## Cu3Au-type Ir3Hf
DFT (LDA) results
density of states within about 0.2 eV of the Fermi energy: 0.672 states/eV per atom
Fermi-surface average of vF: 5.226 10⁵ m/s
shear modulus (VRH average): 175.5 GPa
Hill-averaged Young's modulus: 446.5 GPa
elastic modulus C11: 476.8 GPa
elastic modulus C12: 250.6 GPa

## body-centered cubic sodium, under biaxial strain of -1% in the (110) plane
DFT (PBEsol) results
density of states within about 0.2 eV of the Fermi energy: 0.456 states/eV per atom
Fermi-surface average of vF: 10.72 10⁵ m/s
directionally averaged bare plasma frequency: 6.046 eV
direction-averaged ρλ: 13.92 10⁻¹⁶ Ω m²
E_strain: 0.133 meV atom⁻¹
average in-plane stress (σxx + σyy)/2 (tensile > 0): -0.112 GPa
experimental value: unstrained Na (Im-3m): plasma energy = 5.91 eV (from optical plasma edge, core polarisation neglected)

## Hf2CO (R3m), on the lattice of Hf2CN
DFT (PBEsol) results
density of states within about 0.2 eV of the Fermi energy: 0.381 states/eV per atom
directionally averaged bare plasma frequency: 3.633 eV
basal-plane Drude plasma energy ħω_p: 3.528 eV
ħω_p,c: 3.833 eV
direction-averaged ρλ: 18.03 10⁻¹⁶ Ω m²
ρ0λ within the basal plane: 19.94 10⁻¹⁶ Ω m²

## MoAg (P4/nmm)
DFT (PBEsol) results
density of states within about 0.2 eV of the Fermi energy: 0.781 states/eV per atom

## Hf3SiN4 (Pm-3m)
DFT (PBEsol) results
density of states within about 0.2 eV of the Fermi energy: 0.284 states/eV per atom
shear modulus (VRH average): 119.8 GPa
Hill-averaged Young's modulus: 308.7 GPa
elastic modulus C11: 507.1 GPa
elastic modulus C12: 110.8 GPa
elastic modulus C44: 84.52 GPa

## TaZrHf2N4 (I-4m2)
DFT (PBEsol) results
density of states within about 0.2 eV of the Fermi energy: 0.349 states/eV per atom
shear modulus (VRH average): 163.5 GPa
Hill-averaged Young's modulus: 414.7 GPa
elastic modulus C11: 665.9 GPa
elastic modulus C12: 115.8 GPa
elastic modulus C13: 112.8 GPa

## fluorite-type cobalt disilicide (Fm-3m), under 15 GPa
DFT (PBEsol) results
density of states within about 0.2 eV of the Fermi energy: 0.314 states/eV per atom
Fermi-surface average of vF: 7.900 10⁵ m/s
directionally averaged bare plasma frequency: 6.740 eV
direction-averaged ρλ: 8.864 10⁻¹⁶ Ω m²
experimental value: CoSi2 (Fm-3m) at ambient pressure: plasma energy = 5.8 eV (optical)

## HfMoCN (P3m1)
DFT (r2SCAN) results
density of states within about 0.2 eV of the Fermi energy: 0.362 states/eV per atom
Fermi-surface average of vF: 3.556 10⁵ m/s

## Ga6La (Pm-3m)
DFT (r2SCAN) results
remark: doubtful: the average over energy may be far from the value at the Fermi level itself, and can even change the other way
density of states within about 0.2 eV of the Fermi energy: 0.777 states/eV per atom

## rock-salt zirconium carbide, [110]–[001] shear strain: +2.25%
revPBE results
density of states within about 0.2 eV of the Fermi energy: 0.155 states/eV per atom
Fermi-surface average of vF: 5.441 10⁵ m/s
directionally averaged bare plasma frequency: 3.207 eV
direction-averaged ρλ: 31.21 10⁻¹⁶ Ω m²
E_strain: 3.199 meV atom⁻¹
shear stress τ: 3.438 GPa

## D022 niobium trialuminide
PBE+rVV10L results
density of states within about 0.2 eV of the Fermi energy: 0.135 states/eV per atom

## CsCl-type SbIn (Pm-3m)
DFT (PBE) results
density of states within about 0.2 eV of the Fermi energy: 0.591 states/eV per atom
Fermi-surface average of vF: 11.44 10⁵ m/s
directionally averaged bare plasma frequency: 9.268 eV
direction-averaged ρλ: 7.194 10⁻¹⁶ Ω m²

## ZnAgN (F-43m)
DFT (LDA) results
density of states within about 0.2 eV of the Fermi energy: 0.229 states/eV per atom
Fermi-surface average of vF: 3.105 10⁵ m/s

## SrIr2 (Fd-3m), -3% biaxial strain in the (001) plane
rVV10 results
density of states within about 0.2 eV of the Fermi energy: 0.967 states/eV per atom

## CuRu (P-6m2)
DFT (r2SCAN) results
density of states within about 0.2 eV of the Fermi energy: 1.180 states/eV per atom
Fermi-surface average of vF: 3.723 10⁵ m/s
directionally averaged bare plasma frequency: 7.355 eV
basal-plane Drude plasma energy ħω_p: 8.046 eV
ħω_p,c: 5.728 eV
direction-averaged ρλ: 4.738 10⁻¹⁶ Ω m²

## Al2MoTi3N2 (P3m1)
DFT (LDA) results
density of states within about 0.2 eV of the Fermi energy: 0.439 states/eV per atom

## TaZr2C3 (P-3m1)
DFT (PBEsol) results
density of states within about 0.2 eV of the Fermi energy: 0.252 states/eV per atom
directionally averaged bare plasma frequency: 5.099 eV
basal-plane Drude plasma energy ħω_p: 5.028 eV
ħω_p,c: 5.238 eV
direction-averaged ρλ: 13.00 10⁻¹⁶ Ω m²
ρ0λ within the basal plane: 13.30 10⁻¹⁶ Ω m²

## rock-salt LaTe (Fm-3m), -4.5% biaxial strain in the (111) plane, other dimensions held
DFT (PBEsol) results
density of states within about 0.2 eV of the Fermi energy: 0.592 states/eV per atom
Fermi-surface average of vF: 7.127 10⁵ m/s
directionally averaged bare plasma frequency: 5.353 eV
basal-plane Drude plasma energy ħω_p: 5.340 eV
ħω_p,c: 5.377 eV
direction-averaged ρλ: 13.38 10⁻¹⁶ Ω m²

## divanadium carbide (P-3m1)
AM05 results
density of states within about 0.2 eV of the Fermi energy: 0.526 states/eV per atom
Fermi-surface average of vF: 2.119 10⁵ m/s

## fcc copper, under biaxial strain of -0.8% in the (001) plane
DFT (PBE) results
density of states within about 0.2 eV of the Fermi energy: 0.303 states/eV per atom
Fermi-surface average of vF: 10.92 10⁵ m/s
directionally averaged bare plasma frequency: 8.950 eV
basal-plane Drude plasma energy ħω_p: 8.946 eV
ħω_p,c: 8.957 eV
direction-averaged ρλ: 6.736 10⁻¹⁶ Ω m²
experimental value: unstrained Cu (Fm-3m): plasma energy = 8.76 eV (Drude fit to optical data), plasma energy = 8.4 eV (300 K, infrared Drude fit)

## anti-NiAs-type niobium nitride
AM05 results
density of states within about 0.2 eV of the Fermi energy: 0.200 states/eV per atom
Fermi-surface average of vF: 4.826 10⁵ m/s
directionally averaged bare plasma frequency: 3.522 eV
basal-plane Drude plasma energy ħω_p: 3.287 eV
ħω_p,c: 3.952 eV
direction-averaged ρλ: 20.37 10⁻¹⁶ Ω m²
experimental value: NbN (Fm-3m): plasma energy = 7.17 eV (film, 295 K, Drude-Lorentz fit to published optical spectra), plasma energy = 8.89 eV (film, Drude-Lorentz fit to a published dielectric function), plasma energy = 9.15 eV (film, Drude-Lorentz fit to a published dielectric function)

## D022 vanadium trialuminide
DFT (PBEsol) results
density of states within about 0.2 eV of the Fermi energy: 0.206 states/eV per atom
Fermi-surface average of vF: 2.160 10⁵ m/s

## rutile osmium dioxide, under 5 GPa
DFT (PBE) results
density of states within about 0.2 eV of the Fermi energy: 0.463 states/eV per atom

## hcp yttrium, under 3 GPa
DFT (PBEsol) results
density of states within about 0.2 eV of the Fermi energy: 1.881 states/eV per atom
Fermi-surface average of vF: 2.685 10⁵ m/s
directionally averaged bare plasma frequency: 4.475 eV
basal-plane Drude plasma energy ħω_p: 3.794 eV
ħω_p,c: 5.593 eV
direction-averaged ρλ: 8.865 10⁻¹⁶ Ω m²

## PtCoO2 (R-3m), +4.5% biaxial strain in the (0001) plane
DFT (PBE) results
remark: doubtful
density of states within about 0.2 eV of the Fermi energy: 0.117 states/eV per atom

## RhPt (I41/amd)
PBE+SOC results
density of states within about 0.2 eV of the Fermi energy: 1.631 states/eV per atom
Fermi-surface average of vF: 3.375 10⁵ m/s

## hexagonal close-packed lutetium, under 0.5 GPa
PBE+D3 results
density of states within about 0.2 eV of the Fermi energy: 1.581 states/eV per atom
Fermi-surface average of vF: 3.322 10⁵ m/s

## gamma-titanium aluminide, under 20 GPa
DFT (r2SCAN) results
density of states within about 0.2 eV of the Fermi energy: 0.736 states/eV per atom
Fermi-surface average of vF: 4.363 10⁵ m/s
directionally averaged bare plasma frequency: 5.488 eV
basal-plane Drude plasma energy ħω_p: 5.667 eV
ħω_p,c: 5.109 eV
direction-averaged ρλ: 8.091 10⁻¹⁶ Ω m²

## cubic ReO3 (Pm-3m), -1% biaxial strain in the (111) plane
DFT (r2SCAN) results
remark: doubtful
density of states within about 0.2 eV of the Fermi energy: 0.210 states/eV per atom

## Ti2NbRu3 (P4/mmm)
DFT (PBE) results
density of states within about 0.2 eV of the Fermi energy: 0.543 states/eV per atom

## CsCl-type MgPd (Pm-3m)
DFT (r2SCAN) results
density of states within about 0.2 eV of the Fermi energy: 0.427 states/eV per atom
Fermi-surface average of vF: 8.357 10⁵ m/s
directionally averaged bare plasma frequency: 7.771 eV
direction-averaged ρλ: 8.155 10⁻¹⁶ Ω m²

## VTiC2 (P-4m2)
DFT (PBE) results
density of states within about 0.2 eV of the Fermi energy: 0.486 states/eV per atom
Fermi-surface average of vF: 3.783 10⁵ m/s